Band gap: calculated and measured

wolframite-type GaTaO4 (P2/c). Calculations give 3.51 eV with GGA-PBEsol, 3.43 eV with LDA and 5.17 eV with HSE. Experiment gives 4.61 eV (powder, diffuse reflectance).

half-Heusler LiZnAs (F-43m). Calculations give 0.68 eV with GGA-PBEsol, 0.53 eV with GGA-PBE and 1.74 eV with GW (G0W0 from HSE06). Experiment gives 1.5 eV (direct) and 1.51 eV.

BaCd2P2 (P-3m1). Calculations give 1.91 eV with PBE0, 0.64 eV with LDA and 0.70 eV with GGA-PBEsol. Experiment gives 1.51 eV (extrapolated with Varshni's formula, for 0 K, by photoluminescence).

monoclinic UFeGe. Calculations give 0.00 eV with r²SCAN and 0.00 eV with HSE. Measurements give 0 eV (a metal, no gap).

Fe2CuGe2 (Pmma). Calculations give 0.00 eV with GGA-PBE and 0.00 eV with r²SCAN. In the lab it is 0 eV (a metal, no gap).

TiFe (Pm-3m). Calculations give 0.00 eV with GGA-PBEsol, 0.00 eV with GGA-PBE and 0.00 eV with r²SCAN. Measurements give 0 eV (CsCl type, a metal, no gap).

AlB2-type CrB2. Calculations give 0.00 eV with GGA-PBE, 0.00 eV with LDA and 0.00 eV with HSE. Experiment gives 0 eV (a metal, no gap).

skutterudite CePt4Ge12. Calculations give 0.00 eV with r²SCAN. Measurements give 0 eV (filled skutterudite, a metal, no gap).